[r2SCAN] Cu3BiSe4 in I-42m: a-axis length = 5.735 Å, cell parameter along the c axis = 11.38 Å, ρ = 6.350 g/cm^3, mean nearest-neighbor separation = 2.439 Å
[PET-OMat-S (machine-learned potential)] Ca₂Co₃Ge₂P₂Pd in C2, monoclinic: lowest zone-center optical phonon frequency (negative if imaginary) = 97.45 1/cm
[rev-vdW-DF2] HfNi₃PdSb₄Ti₂ in Pm, monoclinic (remark: doubtful: it includes the strain energy of another functional's geometry): formation energy per atom = -0.48 eV per atom
[PET-MAD-S 1.6 (machine-learned potential)] Pd₄Sc₃Ti in I4/mmm, tetragonal, biaxially strained by -1% in the (001) plane: volume = 17.2 Å³ per atom
[PBEsol+D3] C10H8 in P21/c, at 1 GPa: calculated bandgap = 2.93 eV [measured: C10H8 (P21/c) at ambient pressure: band gap 5.0 eV (lower end of the quoted range of measured gaps)]
[r2SCAN] Ca₂Ga₄O₉Sr in R32, rhombohedral: formation energy per atom = -2.44 eV per atom
[r2SCAN] Rh6PdCu in C2/m: volume = 13.6 Å³ per atom
[MACE-MPA-0 (machine-learned potential)] AgIn₂Sc in Pm3̄m, cubic: incompressibility = 55 GPa
[rigid-ion Morse (force field)] BaEr₂MnO₅ in Immm, orthorhombic (remark: without LO-TO splitting): highest-frequency Γ mode without LO–TO splitting = 803 1/cm
[PBEsol+DMFT] VMn2Si in P4/mmm, +1.5% biaxial strain in the (001) plane: largest long-lived d-shell local moment in the paramagnetic state = 0.425 μB, maximum equal-time d-shell moment = 1.903 μB, quasiparticle mass renormalization = 1.511
[r2SCAN] Al₂Br₃P₃Si₂, 2D form (remark: doubtful): electron affinity (EA) = 3.49 eV
[SevenNet-l3i5 (machine-learned potential)] Cd7HgS7Se in R3m: shear modulus (VRH average) = 15.33 GPa, Hill Young's modulus EH = 41.88 GPa, stiffness matrix element C11 = 77.01 GPa, stiffness matrix element C12 = 42.00 GPa, stiffness matrix element C13 = 37.47 GPa, stiffness matrix element C33 = 80.46 GPa
[rev-vdW-DF2] Al₂Cd₂S₂Se₃ in P3̄m1, trigonal: volume = 23.5 Å³ per atom
[LDA] AsBrPbSr in R3m, rhombohedral: directionally averaged hole effective mass (harmonic mean) = 0.546 m_0
[AM05] Ca₂HfMoO₆ in Fm3̄m, cubic: mean density of states in a window of roughly ±0.2 eV centred on EF = 0.416 states/eV per atom
[AM05] CoIn2 in Fm-3m: mean density of states in a window of roughly ±0.2 eV centred on EF = 0.782 states/eV per atom, mean carrier speed at the Fermi energy = 5.272 10⁵ m/s
[PBE0-1/3] cadmium pyroarsenate (Cd₂As₂O₇) in P1̄, triclinic, constrained to the Mg₂As₂O₇ lattice: calculated bandgap = 5.26 eV
[PET-OMat-S+D3(BJ) (machine-learned potential)] C₂H₆Br₅SeTa in Cmc2₁, orthorhombic: shear modulus (VRH average) = 6.41 GPa, Hill Young's modulus EH = 15.78 GPa, Poisson's ratio (Voigt–Reuss–Hill average) = 0.231
[optB88-vdW+SOC] TiMoCo in P3m1: mean density of states in a window of roughly ±0.2 eV centred on EF = 1.325 states/eV per atom, largest local magnetic moment (spin contribution) = 0.681 μB, largest magnitude of the atomic orbital moment μL = 0.049 μB
[HSE06] Ga7N2P5 in I-4m2, +1.5% uniaxial strain along [001]: calculated minimum vertical band gap = 1.138 eV
[AK13] Ba₃O₉Ti₂Zr in Amm2, orthorhombic: electron band mass = 0.89 m_0
[HSE06] La8Sc2Sb2SeS3 in C2/m: formation energy per atom = -1.27 eV per atom
[r2SCAN] Cu₂Nb in I4/mmm, tetragonal: Debye temperature derived from elastic moduli = 352.8 K
[r2SCAN] BiPTl₂ in I4̄2d, tetragonal, +3% [001]/[110] shear strain: mean density of states in a window of roughly ±0.2 eV centred on EF = 0.098 states/eV per atom, strain-induced change in total energy = 2.081 meV/atom, τ_shear = 0.659 GPa